Simulation summary

| Compound | Symmetry | Theory | Remark | Result | measured |
|---|---|---|---|---|---|
| ordered Cs₀.₅K₁.₅PdCl₄ | Fmmm | GGA-PBEsol | - | ρ_calc 2.903 g/cc; mean nearest-neighbor separation 2.568 Å; a-axis lattice constant 8.497 Å; b-axis length 13.94 Å; cell parameter along the c axis 14.43 Å; mean nearest-neighbour (NN) distance of cesium for a coordination number of 8 3.418 Å | - |
| VRu2IrO8 | Pm | LDA | - | ρ_calc 7.966 g/cc; mean nearest-neighbor separation 1.902 Å; a-axis lattice constant 4.437 Å; b-axis length 3.031 Å; cell parameter along the c axis 8.886 Å; lattice parameter β (conventional cell) 90.16 ° | - |
| Si₄GeC₃ | P4̄3m | GGA-PBE | - | ρ_calc 3.544 g/cc; mean nearest-neighbor separation 2.009 Å; a-axis lattice constant 4.696 Å; mean nearest-neighbour (NN) distance of germanium for a coordination number of 4 2.225 Å; mean nearest-neighbour (NN) distance of carbon for a coordination number of 4 1.978 Å | - |
| ordered NiGe₀.₂₅Si₀.₇₅ | Pm | GGA-PBE | - | ρ_calc 6.449 g/cc; mean nearest-neighbor separation 2.304 Å; a-axis lattice constant 5.250 Å; b-axis length 3.375 Å; cell parameter along the c axis 5.692 Å; lattice parameter β (conventional cell) 90.04 ° | - |
| Na2AlGaF8 | Amm2 | r²SCAN | - | ρ_calc 3.300 g/cc; mean nearest-neighbor separation 1.911 Å; a-axis lattice constant 5.305 Å; b-axis length 3.712 Å; cell parameter along the c axis 15.06 Å; mean nearest-neighbour (NN) distance of aluminum for a coordination number of 6 1.815 Å | - |
| GdCo₃Ni₂ | P6/mmm | GGA-PBEsol | - | ρ_calc 9.492 g/cc; mean nearest-neighbor separation 2.466 Å; a-axis lattice constant 4.791 Å; cell parameter along the c axis 3.973 Å; mean nearest-neighbour (NN) distance of cobalt for a coordination number of 6 2.404 Å; mean nearest-neighbour (NN) distance of nickel for a coordination number of 6 2.420 Å | - |
| In₇Mo | Im3̄m | GGA-PBE | not the ground state | ρ_calc 7.683 g/cc; mean nearest-neighbor separation 3.161 Å; a-axis lattice constant 7.299 Å; mean nearest-neighbour (NN) distance of molybdenum for a coordination number of 8 3.161 Å; mean nearest-neighbour (NN) distance of indium for a coordination number of 8 3.161 Å | - |
| Al3NP2 | Pm | r²SCAN | - | ρ_calc 2.639 g/cc; mean nearest-neighbor separation 2.091 Å; a-axis lattice constant 6.239 Å; b-axis length 3.600 Å; cell parameter along the c axis 8.794 Å; lattice parameter β (conventional cell) 91.18 ° | - |
| theta-alumina | - | GGA-PBEsol | - | ρ_calc 3.591 g/cc; mean nearest-neighbor separation 1.792 Å; a-axis lattice constant 11.81 Å; b-axis length 2.921 Å; cell parameter along the c axis 5.637 Å; lattice parameter β (conventional cell) 104.1 ° | density 3.56 g/cm³ (θ, 293 K), a = 11.854, b = 2.904, c = 5.622 Å (neutron powder diffraction, on the paper's own axes) |
| Sr2HfZrS6 | I4/m | LDA | - | ρ_calc 4.736 g/cc; mean nearest-neighbor separation 2.578 Å; a-axis lattice constant 6.680 Å; cell parameter along the c axis 10.02 Å; mean nearest-neighbour (NN) distance of sulfur for a coordination number of 2 2.487 Å | - |
| ordered GeSn₁.₅Si₀.₅N₄ | Pm | GGA-PBEsol | - | ρ_calc 5.466 g/cc; mean nearest-neighbor separation 1.867 Å; a-axis lattice constant 8.307 Å; b-axis length 3.208 Å; cell parameter along the c axis 8.351 Å; lattice parameter β (conventional cell) 118.9 ° | - |
| scandium aluminate (ScAlO₃) | R3c | GGA-PBEsol | - | ρ_calc 4.084 g/cc; mean nearest-neighbor separation 1.913 Å; a-axis lattice constant 5.070 Å; cell parameter along the c axis 13.14 Å; mean nearest-neighbour (NN) distance of aluminum for a coordination number of 6 1.921 Å | ScAlO3 (perovskite, Pnma): density 4.28 g/cm³ |
| ordered Na₀.₂₅Li₀.₇₅NbO₃ | R3 | GGA-PBEsol | - | ρ_calc 4.611 g/cc; mean nearest-neighbor separation 1.938 Å; a-axis lattice constant 5.238 Å; cell parameter along the c axis 27.62 Å; mean nearest-neighbour (NN) distance of lithium for a coordination number of 6 2.183 Å; mean nearest-neighbour (NN) distance of sodium for a coordination number of 6 2.350 Å | - |
| ordered BeTe₀.₅Se₀.₅ | Cm | LDA | - | ρ_calc 4.916 g/cc; mean nearest-neighbor separation 2.258 Å; a-axis lattice constant 6.535 Å; b-axis length 11.31 Å; cell parameter along the c axis 6.528 Å; lattice parameter β (conventional cell) 109.4 ° | - |
| ordered Mg₀.₅Zn₀.₅Hf₂N₃I | I4/mmm | r²SCAN | - | ρ_calc 9.035 g/cc; mean nearest-neighbor separation 2.281 Å; a-axis lattice constant 4.482 Å; cell parameter along the c axis 20.88 Å; mean nearest-neighbour (NN) distance of magnesium for a coordination number of 6 2.208 Å; mean nearest-neighbour (NN) distance of zinc for a coordination number of 6 2.235 Å | - |
| Ge₂ScBiSeTe₄ | Cm | GGA-PBEsol | - | ρ_calc 6.301 g/cc; mean nearest-neighbor separation 2.791 Å; a-axis lattice constant 13.20 Å; b-axis length 5.920 Å; cell parameter along the c axis 9.324 Å; lattice parameter β (conventional cell) 134.3 ° | - |